Task: estimate the vdW-DF result for HfSnPtSe3S3 (space group No. 1) (remark: doubtful: the cell and its end members may not have kept one structure).
Answer: energy of mixing from HfSnPtS6 and HfSnPtSe6 in the P312 structure 0.080 meV/atom

Q: What does DFT (r2SCAN) give for BaGa2O4 (space group No. 88)?
A: The lowest optical phonon at the zone centre (negative if imaginary) is -66.97 cm⁻¹, the mean electronic relative permittivity is 4.052, the long-wavelength refractive index (mean over directions) is 2.013 and the birefringence (extraordinary less ordinary index) is 0.090.

Q: What does DFT (PBEsol) give for Pb6MgSe7 (space group I4/mmm) (remark: without LO-TO splitting)?
A: The highest zone-center phonon frequency is 247 cm⁻¹.

Task: estimate the DFT (r2SCAN) result for ordered Mg0.5Cd0.25Zn0.25S (space group No. 115) (remark: doubtful).
Answer: hole mass (harmonic mean over directions) 0.591 m_e

Q: What does vdW-DF-cx give for Cs2RbAlF6 (space group No. 225)?
A: The volume is 18.2 Å³ per atom.

Task: estimate the HSE12s result for GdCu2In (space group Fm-3m).
Answer: net magnetic moment 1.79 μB per atom

Task: estimate the DFT (r2SCAN) result for ZrOTe (space group P4/nmm).
Answer: lowest optical phonon at the zone centre (negative if imaginary) 69.75 cm⁻¹, mean lattice thermal conductivity at 300 K 9.353 W/(m K), lattice thermal conductivity across the c axis at 300 K 13.36 W/(m K) and mean lattice thermal conductivity at 300 K with a single isotope of each element 9.527 W/(m K)

Task: estimate the hybrid DFT (HSE06) result for chalcopyrite AgGaS2 (space group No. 122) (+2.4% axial strain in the [110] direction).
Answer: mean transverse strain -0.841 %

Task: estimate the mBEEF result for PdCuZnAl (space group No. 216).
Answer: density of states within about 0.2 eV of the Fermi level 0.260 states/eV per atom and mean Fermi velocity 12.19 10⁵ m/s

Task: estimate the DFT (r2SCAN) result for cubic InN.
Answer: lattice constant a 5.004 Å, density 6.829 g/cm³, mean distance to the nearest neighbour 2.167 Å and mean distance from In to its 4 nearest neighbours 2.167 Å
As measured, it has a = 5 Å (zincblende, 298 K) and a density of 6.97 g/cm³ (cubic, X-ray).

Task: estimate the PET-OMAD-S (machine-learned potential) result for TaV2 Laves phase (space group No. 227).
Answer: formation energy -0.09 eV per atom

Task: estimate the DFT (r2SCAN) result for hexagonal WC (space group P-6m2) (+3% biaxial strain in the (11-20) plane, other dimensions held) (remark: without LO-TO splitting).
Answer: highest zone-center phonon frequency 568 cm⁻¹

Q: What does rev-vdW-DF2 give for Mg4IrPtSi2 (space group No. 187)?
A: The computed band gap is 0.00 eV.

Task: estimate the DFT (LDA) result for B2 YZn.
Answer: density of states within about 0.2 eV of the Fermi level 1.162 states/eV per atom, mean Fermi velocity 2.779 10⁵ m/s, shear modulus (Hill average) 35.43 GPa, Young's modulus (Hill average) 91.41 GPa, elastic constant C11 102.5 GPa and elastic constant C12 57.62 GPa
As measured, it has a C11 of 94 GPa and a C12 of 46.5 GPa (single crystal, single-crystal measurement).

Task: estimate the SCAN+rVV10 result for YScO3 (space group No. 74).
Answer: computed band gap 4.16 eV
In experiments on YScO3 (amorphous), the band gap is 6.0 eV (film).

Task: estimate the PET-OMAD-S (machine-learned potential) result for Cd4Cu4As3P (space group I4mm).
Answer: formation energy 0.00 eV per atom

Q: What does SevenNet-l3i5+D3(BJ) (machine-learned potential) give for Tl4H4Te3Se (space group No. 1)?
A: The elastic Debye temperature is 95.06 K.

Task: estimate the PBEsol+DMFT result for TaNi2Al (space group Fm-3m).
Answer: largest lasting moment of a d shell in the paramagnet 0.067 μB, largest instantaneous moment of a d shell 1.018 μB and mass enhancement of the quasiparticles 1.193

Task: estimate the DFT (r2SCAN) result for Rb4Au4Se2TeS (space group Imm2) (at 2 GPa).
Answer: mean electronic relative permittivity 4.879 and long-wavelength refractive index (mean over directions) 2.209

Q: What does DFT (r2SCAN) give for La4Cu3Ge (space group Pmm2) (+1.6% biaxial strain in the (001) plane)?
A: The density of states within about 0.2 eV of the Fermi level is 1.034 states/eV per atom.

Task: estimate the PBEsol+SOC result for Au8Sn (space group No. 139) (remark: doubtful).
Answer: density of states within about 0.2 eV of the Fermi level 0.314 states/eV per atom

Task: estimate the TASK result for SrMnSn (space group P4/nmm) (remark: not the ground state).
Answer: density of states within about 0.4 eV of the Fermi level 0.341 states/eV per atom, spin polarisation near the Fermi level -48.74 % and largest spin moment on one atom 4.311 μB

Task: estimate the PET-OMAD-S (machine-learned potential) result for Cs2MgGeTe4 (space group No. 121).
Answer: bulk modulus 18 GPa

Task: estimate the PET-OMAD-S (machine-learned potential) result for SrAgZn2Ga (space group No. 44).
Answer: lowest optical phonon at the zone centre (negative if imaginary) 52.55 cm⁻¹